Simulation summary

* GaAlMnTi (I4/mmm): HSE06 largest spin moment on one atom 4.208 μB
* rutile CrO2 (P42/mnm): HSE06 (remark: not the ground state) largest spin moment on one atom 1.751 μB
* NiCN2 (P-6m2), at 16 GPa: BEEF-vdW largest spin moment on one atom 1.187 μB
* V2CoS6 (C2/m): HISS largest spin moment on one atom 1.142 μB
* cesium sodium iron chloride double perovskite (Fm-3m), shear strain of +0.75% between the [001] and [110] directions: r2SCAN largest spin moment on one atom 4.072 μB, energy relative to the unstrained cell 0.066 meV/atom, shear stress 0.102 GPa [experimental value: unstrained Cs2NaFeCl6 (Fm-3m): ordered moment = 3.4 μB (for Fe, 1.5 K, neutron powder diffraction)]
* MnLaSbO6 (P312), biaxial ε_∥ = -1%, (10-10) plane: B3PW91 largest spin moment on one atom 2.880 μB
* SnCr2MnO6 (R3): r2SCAN+rVV10 largest spin moment on one atom 4.255 μB
* CaReF6 (R-3): HSE06 largest spin moment on one atom 1.812 μB
* ilmenite nickel(II) titanate, uniaxial [0001] strain of -1%: rVV10+U+SOC (remark: not the ground state) largest spin moment on one atom 1.764 μB, largest orbital moment on one atom, in size 0.144 μB [experimental value: unstrained NiTiO3 (trigonal, R-3): ordered moment = 2.2 μB (for Ni, 4.2 K)]
* Mn2HgCdTe4 (P3m1): HSE06 (remark: not the ground state) largest spin moment on one atom 4.699 μB
* M'-type gadolinium tantalate, shear strain of +4.5% between the [010] and [100] directions: PBEsol+U largest spin moment on one atom 6.847 μB
* MoTeS4 (P2/m), +2% biaxial strain in the (100) plane: HSEsol largest spin moment on one atom 1.870 μB